hexagonal Co2In4Sc3 (space group P-6), neutral Sc-on-In antisite defect (10-fold site), 27-atom cell / DFT (PBEsol) / DOS within ~0.4 eV of EF: 0.676 states/eV per atom / total spin moment per cell: 0.001 Bohr magnetons / maximum spin magnetic moment on a single atom: 0.002 Bohr magnetons
rhombohedral AlV7 (space group R-3m), Tl on the Al site, 1 in 4 / hybrid DFT (HSE06) / substitutional energy: 1.5 eV
monoclinic AlGa2N3Zr6 (space group C2/m) / hybrid DFT (HSE06) / DOS within ~0.4 eV of EF: 0.306 states/eV per atom / Hill-averaged shear modulus GH: 90.69 GPa / VRH Young's modulus: 227.0 GPa / highest Gamma-point phonon wavenumber of the calculated cell: 530.4 cm^-1 / VRH Poisson's ratio: 0.252 / polycrystalline longitudinal sound velocity: 6.476 km/s
Li2RaGeSe4 (space group I-42m), (100) surface, 7.0 Å film / DFT (r2SCAN) / EA: 3.5 eV
monoclinic Al2AsIn3P4 (space group C2), (100)-oriented surface, 4.5 Å film / mTASK / ionisation energy: 5.5 eV
trigonal HgSe4Zn3 (space group P3m1), (11-20)-oriented surface, 6.1 Å film / N12 / EA: 3.7 eV
ScNbO4 (space group Cmmm) / B1WC / calculated bandgap energy: 3.5 eV; vs measured: ScNbO4 (monoclinic wolframite-type, P2/c): band gap = 4.8 eV (powder, UV-vis diffuse reflectance)
trigonal Pt3Se10Zr2 (space group P-3m1), neutral Zr monovacancy, 45-atom cell / vdW-DF2 / DOS within ~0.4 eV of EF: 0.321 states/eV per atom
hexagonal Cd2Th (space group P6/mmm), (10-11)-oriented surface, 8.0 Å film / DFT (r2SCAN) / DOS within ~0.2 eV of EF: 0.812 states/eV per atom
SnClBr (space group Pnma), neutral Cl interstitial, 24-atom cell / r2SCAN+rVV10 / displacement d_max of the most displaced host atom: 1.309 Å
tetragonal Mg3MnO4 (space group I4/mmm), (100)-oriented surface, 10.6 Å film / BEEF-vdW (remark: not the ground state; doubtful: it includes the strain energy of another functional's geometry) / surface energy σ: 0.8 J/m²
V3GaN (space group Cmcm) / DFT (PBEsol) / calculated bandgap energy: 0.0 eV